NbW₃Si₈ (P2/m, no. 10) by r²SCAN → atomic volume 13.7 A^3/atom
ordered Sc₀.₈In₀.₂N (C2/m, no. 12) by PET-OMat-S (machine-learned potential) → atomic volume 11.8 A^3/atom
Ba2LaNbO6 (C2/m), +3% uniaxial strain along [001] by PET-OMAD-S (machine-learned potential) → atomic volume 16.2 A^3/atom [experiment: unstrained Ba2LaNbO6 (C2/m): volume = 16.10 Å³/atom (diffraction)]
Pt4Ge3Si3 (P-6m2) by GGA-PBEsol → atomic volume 16.9 A^3/atom
PtPd3SiGe3 (Pm), -1% biaxial strain in the (001) plane by GGA-PBE → atomic volume 16.1 A^3/atom
PtNiSi2 (Pmc21), -0.75% biaxial strain in the (001) plane by PET-OMat-S (machine-learned potential) → atomic volume 13.6 A^3/atom
SnIn₃Au₂Pd₂ (Amm2, no. 38), +1.2% strain applied along the [001] axis by LDA → atomic volume 18.9 A^3/atom
ordered CuGa₀.₅Al₀.₅O₂ (Pnnm, no. 58), (001) plane strained biaxially by -4.5% by CHGNet 0.3.0 (machine-learned potential) → atomic volume 10.3 A^3/atom
FeSr₂O₃Cl (P4/nmm, no. 129), +1.5% strain applied along the [110] axis by PET-OMat-S (machine-learned potential) → atomic volume 16.6 A^3/atom [experiment: unstrained FeSr2O3Cl (P4/nmm): volume = 15.72 Å³/atom (diffraction)]
theta-TaN, (0001) plane strained biaxially by -2.4% by MACE-MPA-0 (machine-learned potential) → atomic volume 10.5 A^3/atom [experiment: unstrained TaN (P-6m2): volume = 10.78 Å³/atom (diffraction)]
ordered YIn₀.₅Ga₀.₅O₃ (P6̄m2, no. 187), -2% strain applied along the [11̄00] axis by PET-OMat-S+D3(BJ) (machine-learned potential) → atomic volume 13.3 A^3/atom
GaSb by GGA-PBE → atomic volume 30.0 A^3/atom